DFT results

vdW-DF3-opt2 predicts that C4H10N2S4 (space group P21/c) has a V/N of 12.1 Å^3/atom.

In the lab, unstrained As (amorphous) shows a band gap of 1.18 eV (300 K). r²SCAN+rVV10 gives α-arsenic (+1.2% (0001) biaxial strain) a calculated band gap E_g of 0.00 eV.

hybrid DFT (HSE06) predicts that LuGaH4F2 (space group I4/mmm) has a V/N of 14.6 Å^3/atom.

evGW0@r²SCAN gives SrGe2I6 (space group C2/m) (-1% biaxial strain in the (001) plane) a calculated band gap E_g of 3.47 eV.

TM gives pyrite-type PbO2 (space group Pa-3) (+4.5% uniaxial strain along [001], other dimensions held) a strain energy per atom of 15.39 meV per atom and a uniaxial normal stress (compression negative) of 8.491 GPa.

DFT (r2SCAN) predicts that AlRh4Ti5 (space group #123) has a reflectivity R(λ = 589 nm) of 46.62 %, a real part of the complex refractive index at 589 nm of 3.232, an imaginary part of the refractive index at 589 nm of 2.512, a real part of the complex refractive index at 193 nm of 1.095 and an imaginary part of the refractive index at 193 nm of 2.362.

TM predicts that CoGe2Ni7Si2 (space group #6) (at 10 GPa) has a calculated band gap E_g of 0.00 eV.

MACE-MPA-0 (machine-learned potential) gives Mg2HfPb (space group P4/mmm) a V/N of 22.1 Å^3/atom.

As measured, InAs (F-43m) has a shear modulus of 29.5 GPa (isotropic average of measured elastic constants) and a Young's modulus of 74 GPa. DFT (r2SCAN) predicts that 2H-indium arsenide has a Voigt–Reuss–Hill shear modulus of 28.40 GPa, a VRH-averaged elastic modulus E of 73.22 GPa, an elastic stiffness coefficient c11 of 99.84 GPa, an elastic stiffness coefficient c12 of 42.59 GPa, an elastic stiffness coefficient c13 of 30.08 GPa and an elastic stiffness coefficient c33 of 115.1 GPa.

HSE06+D3(BJ) predicts that C16H4Cl4N4 (space group #2) (+0.5% (010) biaxial strain) has a calculated lowest direct band-gap energy E_dir of 2.286 eV.

BLYP predicts that GeO6TaY (space group #162) (remark: doubtful: it includes the strain energy of another functional's geometry) has a ΔE_f of -2.69 eV/atom.

hybrid DFT (HSE06) predicts that MgCoNi3O8 (space group R-3m) (+1.5% biaxial strain in the (11-20) plane) has an avg. in-plane stress (+ = tension) of 2.818 GPa.

r²SCAN+rVV10 gives BC5Cl2MnO5 (space group #43) (at 2 GPa) an electron effective mass m* of 1.98 mₑ.

rVV10 gives ordered Sb2Se0.5S0.5 (space group #164) a V/N of 29.0 Å^3/atom.

DD-r²SCANH predicts that BaBr2HgO2Pb (space group #8) has a calculated lowest direct band-gap energy E_dir of 4.725 eV.

DFT (r2SCAN) predicts that Ta7Ru (space group I4/mmm) has a V/N of 17.3 Å^3/atom.

DFT (r2SCAN) gives HfMoV4 (space group #65) (lattice parameters set to TiV4Mo values) a calculated band gap E_g of 0.00 eV.

DFT-PBEsol gives Ni3Sn (space group #225) (remark: doubtful: the cell is unstable against strain in DFT) an elastic stiffness coefficient c11 of 174.4 GPa, an elastic stiffness coefficient c12 of 193.6 GPa and an elastic stiffness coefficient c44 of 110.2 GPa.

r²SCAN+rVV10 gives BrCoFeP (space group #25) a V/N of 17.2 Å^3/atom.

PET-OMAD-S (machine-learned potential) predicts that Al3Ga5PSb7 (space group #25) has a bulk modulus of 52 GPa.

DFT-PBEsol gives PtRu4V5 (space group #123) (lattice parameters set to V5Ru4Co values) a calculated band gap E_g of 0.00 eV.

DFT-PBEsol predicts that Mo6Nb5Ta (space group #71) (+3% (100) biaxial strain) has a mean density of states in a window of roughly ±0.4 eV centred on E_F of 0.713 states/eV per atom, a strain energy per atom of 27.84 meV per atom and an avg. in-plane stress (+ = tension) of 8.970 GPa.

SevenNet-0 (machine-learned potential) predicts that RbPrTe2 (space group R-3m) has a V/N of 40.9 Å^3/atom.

rVV10 gives C7H6N4Se3 (space group #2) a Voigt–Reuss–Hill shear modulus of 4.89 GPa, a VRH-averaged elastic modulus E of 12.94 GPa and an isotropic Poisson ratio (VRH) of 0.324.